r2SCAN+U gives NaMnIO6 (P312, no. 149) an average volume per atom of 12.4 Å³/atom.
r2SCAN predicts that La2MgTiO6 (lanthanum magnesium titanate) (P2_1/c, no. 14) has an average volume per atom of 12.2 Å³/atom. In experiments on it, the volume is 12.10 Å³/atom (diffraction).
optB86b-vdW predicts that MgPdI6 (P312, no. 149) has an average volume per atom of 35.8 Å³/atom.
r2SCAN predicts that Zr3NbO (Pm-3m, no. 221) has an average volume per atom of 18.1 Å³/atom.
vdW-DF3-opt2 predicts that TiS2 (R-3m) has an average volume per atom of 19.4 Å³/atom. When TiS2 (C2/m) is measured, the volume is 39.12 Å³/atom (diffraction).
r2SCAN predicts that MoRh2Al2Ge3 (P-1, no. 2) has an average volume per atom of 15.4 Å³/atom.
r2SCAN+rVV10 predicts that KBr3 (Pnnm) has an average volume per atom of 36.2 Å³/atom.
rev-vdW-DF2 gives AsP7 (Cm) an average volume per atom of 19.6 Å³/atom.
r2SCAN+rVV10 predicts that Cs2BaMgCl6 (Fm-3m, no. 225) has an average volume per atom of 32.3 Å³/atom.
r2SCAN+rVV10 predicts that (H3O)H2OF (P2_1/m, no. 11) has an average volume per atom of 7.5 Å³/atom.
r2SCAN+D4 predicts that Ag2BiSbS4 (Imma, no. 74) has an average volume per atom of 21.5 Å³/atom.
r2SCAN gives Nb3GaN (Cmcm, no. 63) an average volume per atom of 14.5 Å³/atom.
r2SCAN predicts that Fe3GaN (R-3m, no. 166) has an average volume per atom of 11.1 Å³/atom.
PBE predicts that YbZnGaH (P4/nmm) has an average volume per atom of 15.6 Å³/atom.
r2SCAN gives HgPbBi (P-6m2, no. 187) an average volume per atom of 30.1 Å³/atom.
r2SCAN predicts that Sc3Tc (Fm-3m, no. 225) has an average volume per atom of 19.6 Å³/atom.
HSE06 gives RbBiO2 (C2/c, no. 15) an average volume per atom of 22.1 Å³/atom.
optB86b-vdW gives Zr2TeSe (P-6m2) an average volume per atom of 21.8 Å³/atom.
r2SCAN predicts that CaBi (Fm-3m, no. 225) has an average volume per atom of 34.5 Å³/atom.
r2SCAN predicts that SrAs (P6_3/mmc, no. 194) has an average volume per atom of 31.0 Å³/atom.
r2SCAN gives Pd3InH (Pm-3m, no. 221) an average volume per atom of 13.3 Å³/atom.
r2SCAN gives AcMg2 (P63/mmc) an average volume per atom of 30.6 Å³/atom.
r2SCAN predicts that Ho3Mg2Sb4 (R-3m, no. 166) has an average volume per atom of 27.8 Å³/atom.
rev-vdW-DF2 predicts that Ca2InSbTe4 (Cmmm) has an average volume per atom of 32.2 Å³/atom.